First-principles data

HSE06@PBE predicts that Rb2PtI6 [Fm-3m] has a calculated direct band gap of 1.000 eV. Experimentally, it has a band gap of 1.33 eV (powder).
GW (G0W0 from r2SCAN) predicts that cubic TaAlCa$_2$O$_6$ [Fm-3m] has a calculated direct band gap of 5.779 eV.
r2SCANh predicts that trigonal PbRbSbCl$_6$ [P312] (1.5 GPa) has a calculated direct band gap of 3.785 eV.
CAM-B3LYP+SOC gives orthorhombic HgCd$_2$Mg$_2$Se$_5$ [Imm2] a calculated direct band gap of 4.167 eV.
r²SCAN gives orthorhombic Sb$_2$O$_5$ (antimony pentoxide) [Fdd2] ((001) plane strained biaxially by +2%) (remark: doubtful: two programs disagree under PBEsol) a calculated direct band gap of 1.584 eV.
HSE06+D3(BJ) predicts that rhombohedral ZrS$_2$ (zirconium disulfide) [R-3m] has a calculated direct band gap of 2.315 eV.
HSE12s+SOC predicts that monoclinic Sn$_2$LiI$_5$ [C2] (uniaxial [100] strain of -1%) has a calculated direct band gap of 1.725 eV.
HSE predicts that monoclinic TaBiBa$_2$O$_6$ [C2/m] has a calculated direct band gap of 3.599 eV. In experiments on TaBiBa2O6 (R-3), the band gap is 3.2 eV (film, 40 nm, optical absorption).